Computed values

Substitutional Bi on the As site (BiAs) in trigonal BaHfAs₂O₈ (P3̄) (25% Bi-doped) was studied in HSE12, where its calculated widest DOS gap near the Fermi level E_F equals 4.194 eV and its calculated HOMO-LUMO energy gap ΔE_HL equals 4.194 eV.
Within OFR2, BaTiRhP2 (I-4m2) is found to have a DOS near E_F (about ±0.4 eV) of 0.467 states/eV per atom.
the (112̄0) trigonal BiGaTeO₆ surface (P312) (7.8 Å thick film) was studied in HSEsol+SOC, where its calculated band gap equals 3.28 eV. As measured, bulk BiGaTeO6 (P312) has a band gap of 3.49 eV (298 K, UV-vis diffuse reflectance).
A film, in (110) orientation, of TaPt (t_film ≈ 9 Å, surface ∥ parent {11-22}_hex, Cu replacing the outermost Pt) was studied in r²SCAN, where its DOS near E_F (about ±0.2 eV) equals 0.707 states/eV per atom.
Sr substituting for Y in CaYIn6 (P4/mmm) (1 in 4) was studied in HSE (remark: doubtful: it includes the strain energy of another functional's geometry), where its substitution energy equals 0.75 eV.
Within GGA-PBEsol, substitutional Mn on the Si site (MnSi) in orthorhombic Ru₂Si (Pnma) (substituted fraction x = 1/8) is found to have a substitution energy of 1.28 eV.
Within HSE12s, tetragonal La₃NdS₄F₄ (I4mm) is found to have a net spin moment of 0.25 μB/atom.
Within DFT-LDA, an isolated sheet of monoclinic TaMoS₃Te (P2/m) (2-layer-thick film) is found to have a DOS near E_F (about ±0.2 eV) of 0.538 states/eV per atom.
A neutral Al vacancy defect (VAl) (next to 2 Al, 4 As and 2 Sb) in monoclinic Al₂AsSb (Cm) (32-atom cell, μ_i = μ_i(pure element)) was studied in GGA-PBEsol, where its E_form equals 0.92 eV.
N substituting for O (next to 2 Nb and 1 V) in VNbO4 (P2/c) (1 in 16) was studied in PBEsol0, where its calculated widest DOS gap near the Fermi level E_F equals 2.989 eV, its calculated HOMO-LUMO energy gap ΔE_HL equals 2.989 eV, its net spin magnetisation per cell equals 7 μ_B and its largest local magnetic moment (spin contribution) equals 1.617 μ_B.
FeCoSi (Pnma) was studied in GGA-PBEsol, where its length of lattice vector a equals 4.802 Å, its lattice parameter b equals 3.718 Å and its c-axis lattice parameter equals 7.040 Å. When FeCoSi (Pnma) is measured, a = 4.942, b = 3.776, c = 7.172 Å (powder, Guinier X-ray diffraction, on the paper's own axes).
A neutral La vacancy defect (VLa) in tetragonal LaYCu₂ (P4/mmm) (cell size N_atoms = 32) was studied in r²SCAN, where its DOS near E_F (about ±0.4 eV) equals 0.736 states/eV per atom.
the (112̄0) hexagonal SrCuSb surface (P6₃/mmc) (6.7 Å thick film) was studied in GGA-PBEsol, where its conduction band minimum below the vacuum level equals 3.56 eV.
the (1 0 0) monoclinic In₆PSb₅ surface (C2) (20.4 Å thick film) was studied in DFT-LDA, where its conduction band minimum below the vacuum level equals 4.41 eV.
monoclinic CsCuAs (C2/m) was studied in r²SCAN, where its DOS near E_F (about ±0.4 eV) equals 0.576 states/eV per atom.
Within PET-OMat-S (machine-learned potential), neutral antisite Ta on the Nb sublattice (TaNb) (site 2 of 4) in orthorhombic Ta₃Nb₅P₈ (Amm2) (32-atom cell, μ_i = μ_i(pure element)) is found to have an E_form of 0.12 eV.
Within PET-OMAD-S (machine-learned potential), hexagonal Zr₃Nb₂MoN₆ (P6̄m2) is found to have a formation energy of -1.46 eV per atom.
trigonal AuCu₅Sn₆ (P3̄1m) was studied in GGA-PBEsol (remark: without LO-TO splitting), where its top zone-centre optical mode equals 244 cm-1.
Within DFT-LDA, an isolated sheet of rhombohedral MoSSe (R3m) (2-layer-thick film) (remark: doubtful) is found to have a valence band maximum below the vacuum level of 4.91 eV.
A neutral H interstitial (Hᵢ) in orthorhombic Cd₆SSe₅ (Cmmm) (cell size N_atoms = 24) was studied in GGA-PBEsol, where its DOS near E_F (about ±0.4 eV) equals 0.072 states/eV per atom.
Substitutional Bi on the Se site (BiSe) in tetragonal Hg₂SSe (I4̄2d) (substituted fraction x = 1/10) was studied in MACE-MPA-0+D3(BJ) (machine-learned potential), where its substitution energy equals 1.24 eV.
Within r2SCAN50, Sb substituting for As (site 5 of 6) in Ga5BAs6 (P1) (1 in 24) is found to have a calculated widest DOS gap near the Fermi level E_F of 3.400 eV and a calculated HOMO-LUMO energy gap ΔE_HL of 3.400 eV.
monoclinic Fe₂Co₂Al₇ (C2/m) was studied in GGA-PBEsol, where its formation energy equals -0.39 eV per atom.
the (1 0 0) tetragonal ZrTaSi surface (P4/nmm) (7.6 Å thick film) was studied in HISS (remark: doubtful: it includes the strain energy of another functional's geometry), where its specific surface energy equals 2.77 J/m^2.